r2SCAN gives Cu3AsS4 (P-43m) an a-axis length of 5.257 angstrom. PBEsol predicts that W3Mo3Al2 (Pmm2) has a Debye temperature derived from elastic moduli of 452.9 K. r2SCAN predicts that a (10-10)-oriented surface of CsK2At3 (P-3m1) (13.5 Å film) has a γ_surf of 0.26 J/m². LDA gives Co5Pd2Ni (R3m) (remark: doubtful: it includes the strain energy of another functional's geometry) a ΔHf of 0.12 eV/atom. HSE06 gives wurtz-stannite AgCd2GaSe4 a computed electronic band gap of 1.52 eV. In experiments on it, the band gap is 1.7 eV (293 K, optical absorption edge). PBEsol gives a (001)-oriented surface of NbW (P4/nmm) (12.9 Å film) a work function φ of 3.95 eV. r²SCAN+SOC gives the (110) surface of Sc2Cu2Sn (Cmmm) (7.9 Å film) a γ_surf of 1.56 J/m². LDA predicts that I replacing Te in PbCd3Se3Te (Pmm2) (1 in 4) (remark: doubtful: it includes the strain energy of another functional's geometry) has a substitution energy E_sub of 0.48 eV. vdW-DF-cx predicts that Ti2Sn3S4Se6 (Cm) has a ΔHf of -0.77 eV/atom. SevenNet-0 (machine-learned potential) gives Co5Al (P-62m) a ΔHf of -0.18 eV/atom. evGW0@PBEsol gives Se substituting for O in alpha-PbO2-type GeO2 (Pbcn) (1 in 16) a computed widest band gap in the vicinity of the Fermi level of 1.946 eV and a computed E_gap (HOMO-LUMO) of 1.946 eV. In the lab, undoped GeO2 (amorphous) shows an optical gap of 5.6 eV (absorption edge, fused glass). rVV10 gives a two-dimensional structure of GdSI (Pmmn) (1 layer) a ΔHf of -2.00 eV/atom. HSE06 predicts that a neutral Nb-on-Te antisite in Rb3NbSe3Te (R3m) (32-atom cell) has an average nearest-neighbor outward relaxation at the defect site of 0.239 angstrom and a largest host-atom relaxation distance of 0.239 angstrom. r2SCAN gives ZnMoN2 (P6_3/mmc) an a-axis length of 2.905 angstrom, a c-axis length of 10.69 angstrom, a mass density of 8.047 g/cm^3, an average distance from each atom to its closest neighbor of 2.130 angstrom and a shortest interatomic distance d_min of 2.116 angstrom. r2SCAN gives HfZrPd4In2 (P-6m2) an a-axis length of 4.485 angstrom and a c-axis length of 8.474 angstrom. r2SCAN predicts that Ti2IrGe2 (C2/m) has a ΔHf of -0.64 eV/atom. rev-vdW-DF2 gives Na2Ba6PN (P-3m1) an electronic density of states near the Fermi level (within about 0.4 eV) of 0.964 states/eV per atom. rev-vdW-DF2 gives Hf2Fe2IrRhAlIn (I2_12_12_1) (remark: doubtful: it includes the strain energy of another functional's geometry) a ΔHf of -0.60 eV/atom. r2SCAN gives vanadium replacing Sc in 2H-ScCuO2 (P6_3/mmc) (1 in 8) (remark: doubtful: the run may have ended in a false, metastable or unconverged electronic or spin state) a substitution energy E_sub of 3.38 eV. PBEsol predicts that P substituting for N (next to 6 Ti) in Ti4NbCN4 (R-3m) (25% P) has an electronic density of states near the Fermi level (within about 0.4 eV) of 0.436 states/eV per atom. r2SCAN predicts that Tl replacing In in InGa2AlP4 (P3m1) (1 in 4) has a substitution energy E_sub of 1.17 eV. r2SCAN gives the (10-10) surface of RuCoNi2 (R-3m) (4.4 Å film) an electronic density of states near the Fermi level (within about 0.2 eV) of 1.301 states/eV per atom, a spin polarisation near the Fermi level of -39.11 % and a maximum site-projected spin moment of 2.053 μ_B. WC predicts that Rh3Sn (I4/mmm) has an electronic density of states near the Fermi level (within about 0.2 eV) of 1.338 states/eV per atom and an average band velocity magnitude at EF of 1.990 10⁵ m/s. HSE06+BSE predicts that YVO4 (I4_1/amd) has an Eb (lowest direct exciton) of 1.065 eV, an EX (lowest bright state) of 4.043 eV and a refractive index at 589 nm including excitonic effects of 2.105. As measured, it has a refractive index of 2.1 (tetragonal, single crystal, average index).